First-principles data

We ran DFT-PBEsol on CaCNAs (R3m, rhombohedral) and found that its volume is 20.5 Å3/atom.
When body-centered cubic Ta is calculated with ADP (force field), the volume is 18.0 Å3/atom. In experiments on Ta (Im-3m), the volume is 18.01 Å³/atom (diffraction).
When BeGeAs$_{2}$ (R3m, rhombohedral) is calculated with DFT-PBE, the volume is 20.4 Å3/atom.
We ran CHGNet 0.3.0 (machine-learned potential) on RuW$_{7}$ (Im$\bar{3}$m, cubic) (uniaxial [111] strain of -1.6%) and found that its volume is 15.9 Å3/atom.
When MgO (P4$_{2}$/mnm, tetragonal) is calculated with rigid-ion Morse (force field), the volume is 12.6 Å3/atom. Experimentally, MgO (Fm-3m) has a volume of 9.35 Å³/atom (300 K, diffraction).
When thortveitite (Sc2Si2O7) (C2/m) (+2% biaxial strain in the (001) plane) is calculated with rigid-ion Morse (force field), the volume is 11.9 Å3/atom. Experiment gives unstrained Sc2Si2O7 (C2/m) a volume of 11.47 Å³/atom (diffraction).
We ran DFT-PBE on Ta$_{2}$O$_{5}$ (Pmm2, orthorhombic) (uniaxial [100] strain of -1%) and found that its volume is 12.7 Å3/atom. Experimentally, unstrained Ta2O5 (Pmmm) has a volume of 12.73 Å³/atom (diffraction).
When wurtzite GaN is calculated with DFT-PBE, the volume is 11.8 Å3/atom. Experimentally, it has a volume of 11.52 Å³/atom (diffraction).
When SrPtAs (P6$_{3}$/mmc, hexagonal) (uniaxial [1$\bar{1}$00] strain of -1.2%) is calculated with DFT-r2SCAN, the volume is 23.6 Å3/atom.
We ran PBE+D3(BJ) on Mo3ReS6Se2 (No. 156) ((0001) plane strained biaxially by +3%) and found that its volume is 18.4 Å3/atom.
We ran DFT-PBEsol on InGaAsSb (Pmm2, orthorhombic) and found that its volume is 28.4 Å3/atom.
When Fe$_{3}$Co$_{2}$Ni$_{7}$ (P$\bar{4}$m2, tetragonal) is calculated with DFT-PBEsol, the volume is 10.6 Å3/atom.
When InGa$_{2}$P$_{3}$ (P3m1, trigonal) (under biaxial strain of +1% in the (0001) plane) is calculated with GFN1-xTB (tight binding), the volume is 23.8 Å3/atom.
When Li$_{2}$Al$_{2}$SiGe$_{3}$O$_{12}$ (P1, triclinic) (uniaxial [100] strain of +0.8%) is calculated with rigid-ion Morse (force field), the volume is 10.6 Å3/atom.
When GaAlB$_{2}$N$_{4}$ (Cm, monoclinic) is calculated with PET-OMAD-S+D3(BJ) (machine-learned potential), the volume is 8.1 Å3/atom.
We ran DFT (LDA) on CoNiIn$_{2}$ (P4/mmm, tetragonal) (under biaxial strain of +1% in the (100) plane) and found that its volume is 14.4 Å3/atom.